{"formula": "Cl2 Sr1", "sg": "Pnnm", "xc": "WC", "remark": "without LO-TO splitting", "highest zone-center phonon frequency [cm-1]": 228}
{"formula": "TiNbN2", "sg": "R-3m", "xc": "DFT (PBE)", "lattice constant a [Å]": 3.051, "lattice constant c [Å]": 15.18, "density [g/cm³]": 6.875, "mean distance to the nearest neighbour [Å]": 2.147}
{"formula": "PbFe2SnO6", "sg": "P4/mmm", "case": "at 1.5 GPa", "xc": "DFT (PBE)", "density of states within about 0.2 eV of the Fermi level [states/eV per atom]": 0.347, "spin polarisation near the Fermi level [%]": 5.96, "largest spin moment on one atom [μB]": 2.958}
{"formula": "wurtzite GaP", "xc": "MACE-MPA-0 (machine-learned potential)", "elastic constant C44 [GPa]": 35.95}
{"formula": "N3 Ti1 V2", "sg": "I4/mmm", "xc": "DFT (PBEsol)", "theoretical band gap [eV]": 0.0}
{"formula": "zinc-blende ZnSe", "sg": "F-43m", "xc": "DFT (PBE)", "lattice constant a [Å]": 5.737, "density [g/cm³]": 5.078, "mean distance to the nearest neighbour [Å]": 2.484, "shortest distance from Se to its first shell of neighbours [Å]": 2.484, "longest distance from Se to its first shell of neighbours [Å]": 2.484, "expt.": "a = 5.667 Å (cubic), density 5.3 g/cm³ (cubic)"}
{"formula": "As1 In2 N1", "sg": "P-4m2", "case": "-3% (001) biaxial strain, out-of-plane dimension fixed", "xc": "r2SCAN+rVV10", "remark": "doubtful", "density of states within about 0.2 eV of the Fermi level [states/eV per atom]": 0.117}
{"formula": "Al1 In5 P1 Sb5", "sg": "Cm", "case": "under uniaxial strain of +2% in the [100] direction, other dimensions fixed", "xc": "DFT (PBE)", "energy relative to the unstrained cell [meV/atom]": 2.659, "uniaxial stress, positive in tension [GPa]": 1.251}
{"formula": "YScGa2O6", "sg": "P-3m1", "case": "+3% biaxial strain in the (10-10) plane, other dimensions held", "xc": "r2SCAN meta-GGA", "mean electron effective mass [m_e]": 0.35}
{"formula": "Al1 Nb1 O4", "sg": "P-4m2", "case": "at the lattice parameters of GaNbO4", "xc": "AM05", "theoretical smallest direct gap [eV]": 2.154}
{"formula": "TiMoN", "sg": "Imma", "case": "+0.5% uniaxial strain along [010]", "xc": "DFT (PBEsol)", "volume [Å³/atom]": 12}
{"formula": "1T-TiSe2", "sg": "P-3m1", "case": "at 4.5 GPa", "xc": "DFT-LDA", "theoretical band gap [eV]": 0.0, "expt.": "TiSe2 (1T, normal state (1x1x1), P-3m1) at ambient pressure: band gap 0.08 eV (300 K, ARPES)"}
{"formula": "ZrSi7C5Ge3", "sg": "Pm", "xc": "DFT (PBEsol)", "density of states within about 0.4 eV of the Fermi level [states/eV per atom]": 0.134}
{"formula": "Pb2 S1 Te1", "sg": "R-3m", "xc": "PET-OMAD-S (machine-learned potential)", "elastic constant C44 [GPa]": 43.32, "Poisson's ratio (Hill average)": 0.292, "longitudinal speed of sound in a polycrystal [km/s]": 3.123, "transverse speed of sound in a polycrystal [km/s]": 1.694, "elastic Debye temperature [K]": 182.2}
{"formula": "Ag2 Cu1 Sn1", "sg": "Pmm2", "xc": "DFT (PBE)", "lattice constant a [Å]": 4.718, "lattice constant b [Å]": 5.988, "lattice constant c [Å]": 5.074, "density [g/cm³]": 9.222, "mean distance to the nearest neighbour [Å]": 2.876, "shortest distance from Ag to its first shell of neighbours [Å]": 2.857}
{"formula": "AsNbO4", "sg": "Cmmm", "xc": "mBJ", "theoretical smallest direct gap [eV]": 0.863}
{"formula": "Ba1 Ca1 O6 Ti2", "sg": "Imm2", "xc": "RPBE", "remark": "doubtful", "hole mass (harmonic mean over directions) [m_e]": 1.468}
{"formula": "Mo1 Nb1 Rh6", "sg": "P-6m2", "xc": "r2SCAN meta-GGA", "density [g/cm³]": 11.74, "mean distance to the nearest neighbour [Å]": 2.697, "lattice constant a [Å]": 5.488, "lattice constant c [Å]": 4.373, "mean distance from the Rh site to its 12 nearest neighbours [Å]": 2.721}
{"formula": "Mo1 S1 Se1", "case": "sheet", "xc": "PET-OMAD-S (machine-learned potential)", "remark": "without LO-TO splitting", "highest zone-center phonon frequency [cm-1]": 431}
{"formula": "SnSi4Ge5", "sg": "R3m", "case": "-2% biaxial strain in the (0001) plane", "xc": "DFT (PBEsol)", "density of states within about 0.2 eV of the Fermi level [states/eV per atom]": 0.101, "energy relative to the unstrained cell [meV/atom]": 9.565, "mean in-plane stress, positive in tension [GPa]": -3.413}
{"formula": "Nb1 O8 Ti3", "sg": "C2/m", "case": "under biaxial strain of +2.4% in the (001) plane", "xc": "DFT (PBEsol)", "remark": "doubtful", "density of states within about 0.4 eV of the Fermi level [states/eV per atom]": 0.370}
{"formula": "Co2 Pd3 Si10", "sg": "I4/mmm", "case": "under biaxial strain of +1.6% in the (001) plane", "xc": "DFT (PBEsol)", "strain normal to the (001) plane [%]": -2.313}
{"formula": "alpha-Si3N4", "case": "under biaxial strain of +2.4% in the (10-10) plane", "xc": "GFN1-xTB (tight binding)", "theoretical band gap [eV]": 4.7, "expt.": "unstrained Si3N4 (P31c): optical gap 5.6 eV (powder, diffuse reflectance edge)"}
{"formula": "C1 N2 Ti4", "sg": "I4/mmm", "xc": "PET-MAD-S 1.6 (machine-learned potential)", "lowest optical phonon at the zone centre (negative if imaginary) [cm⁻¹]": 233.9}